powellite (MoCaO$_{4}$), ε$_{biax}$ = +1.6% in the (100) plane by HSEsol → theoretical band gap 5.0 eV [measured: unstrained MoCaO4 (tetragonal scheelite, I41/a): band gap 3.79 eV (powder, UV-vis diffuse reflectance)]
Mg$_{3}$P$_{2}$ (#12), ε$_{biax}$ = -0.8% in the (001) plane by DD-PBE0 → theoretical band gap 2.0 eV [measured: unstrained Mg3P2 (Ia-3): band gap 1.6 eV (approximate value)]
Ge$_{3}$Cl$_{2}$Br$_{4}$ (#164), ε$_{biax}$ = +2.4% in the (0001) plane by hybrid DFT (HSE06) → theoretical band gap 3.0 eV
Bi2Te3-type In$_{2}$Te$_{3}$ (#166) by LDA (VWN) → theoretical band gap 0.0 eV [measured: In2Te3 (F-43m): band gap 1.0 eV (298 K)]
V3Pd2Pt (P4/mmm) by MS-PBEl → theoretical band gap 0.0 eV
TiZrHfSiO$_{8}$ (#82) by DFT (PBEsol) → theoretical band gap 3.2 eV
C16H22Br6F2N2Si (P-1) by HSE06+D3 → theoretical band gap 3.6 eV
cubic AlK$_{3}$F$_{6}$, ε$_{biax}$ = -2% in the (001) plane by evGW@r2SCAN → theoretical band gap 12.0 eV
Sn$_{4}$Au$_{2}$PdCo (#12), ε$_{biax}$ = -1.6% in the (100) plane by PBEsol+DMFT → theoretical band gap 0.0 eV
C$_{6}$H$_{3}$Cl$_{2}$NO$_{2}$ (#11), under 2 GPa pressure by SOGGA → theoretical band gap 2.0 eV
Bi$_{2}$Sr$_{5}$OTe (#123) by DFT-LDA (remark: doubtful: the result may owe much to the strain of another method's geometry) → theoretical band gap 0.8 eV
Zn$_{5}$Cd$_{3}$S$_{4}$Se$_{4}$ (#156), under 2 GPa pressure by TASK → theoretical band gap 2.3 eV
CFN (#59) by rVV10 → theoretical band gap 5.1 eV
Al$_{2}$O (#141), at the lattice parameters of Sc$_{2}$O by r2SCAN+rVV10 → theoretical band gap 0.0 eV
WNb3S7Te (Pm) by DFT-LDA → theoretical band gap 0.0 eV
Al$_{2}$Ti$_{5}$C$_{3}$ MAX phase, -1% [11$\bar{2}$0] uniaxial strain by hybrid DFT (HSE06) → theoretical band gap 0.0 eV